Calculated properties

At the DFT (PBE) level, the (001) surface of SnS2 (Fd-3m) (7.8 Å film) shows a VBM depth below vacuum of 6.03 eV. As measured, SnS2 (2H polytype, hexagonal layered, P-3m1) has an ionisation energy of 6.44 eV (single crystal, (001) face, 300 K, XPS valence band and secondary electron cut-off). At the HSE06@PBE level, a freestanding sheet of Ga2TeSe shows a VBM depth below vacuum of 5.93 eV.